DFT results

Q: What does r2SCAN give for C3BrN in P21/m?
A: The calculated min. direct gap is 4.065 eV.

Q: What does WC give for CuAu5In2 in Pmm2 (+2% (010) biaxial strain, out-of-plane dimension fixed)?
A: The calculated bandgap is 0.00 eV.

Q: What does evGW0@r2SCAN give for HgZn4SSe4 in I-4m2?
A: The calculated bandgap is 1.82 eV.

Task: estimate the CHGNet 0.3.0 (machine-learned potential) result for In2VAsO8 in I-4 (remark: without LO-TO splitting).
Answer: highest-frequency Γ mode without LO–TO splitting 724 cm^-1

Task: estimate the SevenNet-l3i5 (machine-learned potential) result for thallium hexachlorostannate in Fm-3m.
Answer: volume 30.1 Å3/atom
Experiment gives it a volume of 27.53 Å³/atom (diffraction).

Task: estimate the MS1 result for beta1-Cu3Al (+1% axial strain in the [111] direction).
Answer: volume 12.0 Å3/atom

Task: estimate the PET-OMat-S (machine-learned potential) result for FeIr6Cu in P4/mmm.
Answer: lowest Γ-point phonon frequency excluding acoustic modes (imaginary reported as negative) 84.81 cm^-1

Task: estimate the r2SCAN result for Sc3FeS6 in R-3.
Answer: volume 20.7 Å3/atom